{"formula": "Ti2ZrNbGe2Si6", "sg": "C222", "case": "+1.6% biaxial strain in the (010) plane, other dimensions held", "xc": "PBEsol", "calculated band gap [eV]": 0.00}
{"formula": "CoWP", "sg": "Pnma, orthorhombic", "case": "+1% strain applied along the [010] axis", "xc": "AM05", "calculated band gap [eV]": 0.00}
{"formula": "WC-type WN", "case": "biaxially strained by +1.2% in the (0001) plane", "xc": "optB88-vdW", "atomic volume [Å3/atom]": 10.5, "observed": "unstrained WN (P-6m2): volume 10.23 Å³/atom (diffraction)"}
{"formula": "Tl3AsSe3", "sg": "R3m", "xc": "PBE", "atomic volume [Å3/atom]": 31.7, "observed": "volume 28.50 Å³/atom (diffraction)"}
{"formula": "InAlN2", "sg": "P3m1, trigonal", "xc": "GW (G0W0@PBE)", "calculated band gap [eV]": 1.79, "observed": "Al0.5In0.5N (alloy, wurtzite, P63mc): optical gap 2.56 eV (film, sputtered on sapphire, degenerate n-type 10^20-10^21 cm-3, Burstein-Moss shifted)"}
{"formula": "PdAuIn8", "sg": "C222", "xc": "revTPSS", "calculated band gap [eV]": 0.00}
{"formula": "Ge3Sn", "sg": "Cm, monoclinic", "xc": "PET-OMat-S (machine-learned potential)", "Hill shear modulus [GPa]": 32.90, "Hill Young's modulus E_H [GPa]": 80.67, "Poisson's ratio ν_H in the Hill approximation": 0.226, "empirical-model Hv [GPa]": 4.967, "longitudinal acoustic velocity (polycrystalline average) [km/s]": 4.235, "polycrystalline transverse sound velocity [km/s]": 2.519}
{"formula": "CsTlI2", "sg": "P-3m1, trigonal", "xc": "PBE", "Debye temperature Θ_D from the average sound velocity [K]": 86.41}
{"formula": "NaInS2", "sg": "R-3m", "case": "+2% biaxial strain in the (0001) plane", "xc": "HSE06@PBE", "calculated band gap [eV]": 2.81, "observed": "unstrained NaInS2 (R-3m): band gap 2.3 eV"}
{"formula": "alpha-Zn3P2", "sg": "P42/nmc", "case": "-3% uniaxial strain along [110]", "xc": "PBE", "lattice constant a [Å]": 8.047, "c-axis lattice parameter [Å]": 11.54, "mass per unit volume [g/cm^3]": 4.590, "mean nearest-neighbour (NN) spacing [Å]": 2.362, "minimum distance from Zn to its nearest neighbors [Å]": 2.333, "longest Zn–X distance (X = first-shell neighbor) [Å]": 2.615, "observed": "unstrained Zn3P2 (P42/nmc): a = 8.079, c = 11.397 Å (diffraction); unstrained Zn3P2 (tetragonal, P42/nmc): density 4.55 g/cm³ (286 K)"}
{"formula": "CsKAgInCl6", "sg": "P4/nmm, tetragonal", "xc": "PBEsol", "relative energy E_rel (reference: F-43m ordering) [meV per atom]": -1.597}
{"formula": "1T-SnSe2", "sg": "P-3m1, trigonal", "xc": "vdW-DF-C09", "lowest optical phonon frequency at Γ (imaginary shown as negative) [cm-1]": 128.9}